| formula | space group | system | functional | result | experiment |
|---|---|---|---|---|---|
| CoMnPdF6 | P312 | element: Pd | PBEsol+U+V | mean U by linear response 5.75 eV; mean V to the ligands by linear response 1.28 eV; d share of the valence-band top by PBEsol+U+V 49 % | - |
| orthorhombic Ge1 Ni1 Pt1 | No. 62 | - | r2SCAN | density 13.33 g/cm³; energy above competing phases 30 meV/atom; cohesive energy 5.08 eV/atom; states at Fermi level 0.17 per eV per atom | - |
| rhombohedral WSeS (tungsten sulfoselenide) | No. 160 | - | r2SCAN+D4 | calculated band gap of a free layer 1.83 eV | - |
| cubic Co1 Fe1 Si1 Ta1 | No. 216 | - | r2SCAN | formation energy -0.37 eV per atom | - |
| monoclinic Cd1 K2 N12 | No. 3 | - | r2SCAN | density 2.09 g/cm³; cohesive energy 3.88 eV/atom | - |
| orthorhombic Ba2 N1 O3 Ta1 | No. 63 | - | DD-r2SCANH with spin-orbit coupling | calculated band gap 2.49 eV | - |
| hexagonal B1 Gd1 Rh4 | No. 191 | - | r2SCAN | volume 15.1 Å³ per atom | - |
| monoclinic Ir1 Si2 Ti2 | No. 12 | - | r2SCAN | magnetic moment 0.00 μB per atom | - |
| BeSnF6 | Fm-3m | - | r2SCAN+rVV10 | formation energy -2.91 eV per atom | - |
| orthorhombic F2 Hg2 O1 | No. 63 | - | r2SCAN | calculated band gap 0.47 eV | - |
| tetragonal Cs1 Mn1 Sb1 | No. 129 | - | r2SCAN+rVV10 | density 5.17 g/cm³; energy above competing phases -112 meV/atom; cohesive energy 2.88 eV/atom | - |
| tetragonal FeCl2 (ferrous chloride) | No. 122 | - | r2SCAN+U | formation energy -1.14 eV per atom | FeCl2 (R-3m): formation enthalpy -341.8 kJ/mol (298 K, review of thermochemical data) |
| MgSn3Br8 | R-3m | - | r2SCAN+rVV10 | calculated band gap 2.38 eV | - |
| orthorhombic WO3 (tungsten trioxide) | No. 19 | - | HSE06 | calculated band gap 3.43 eV | WO3 (P21/c): band gap 2.7 eV (n-type) |
| monoclinic SeO2 (selenium dioxide) | No. 11 | - | r2SCAN+rVV10 | volume 15.1 Å³ per atom | SeO2 (P42/mbc): volume 14.65 Å³/atom (173 K, diffraction) |
| tetragonal As1 Mn1 Tl1 | No. 129 | - | r2SCAN | formation energy -0.31 eV per atom | - |
| orthorhombic RbPbBr3 (rubidium lead bromide) | No. 33 | - | r2SCAN+rVV10 | calculated band gap 3.76 eV | - |
| La3SbSe3 | R3c | pair: Sb Se | a learned potential, in random cells that it relaxed and DFT didn't | ordering energy by a learned potential, in cells that it relaxed and DFT didn't 4 meV per atom | - |
| monoclinic Ni1 O6 Pt1 Sr2 | No. 12 | - | r2SCAN+U | formation energy -1.80 eV per atom | - |
| Sc3B2H4 | R-3m | - | PBE | volume 9.3 Å³ per atom | - |
| monoclinic Ni1 O4 Os1 | No. 13 | - | r2SCAN | density 8.50 g/cm³; energy above competing phases 10 meV/atom; cohesive energy 5.18 eV/atom; states at Fermi level 0.05 per eV per atom | - |
| LiAuCl2 | R-3m | - | r2SCAN | volume 21.4 Å³ per atom | - |
| CuTcF6 | P-1 | - | r2SCAN | largest atomic moment 1.65 μB; magnetisation 0.00 T; lead of parallel spins over the best other order -52 meV per magnetic atom | - |
| cubic Eu1 O3 V1 | No. 221 | - | PBE | bulk modulus 184 GPa | - |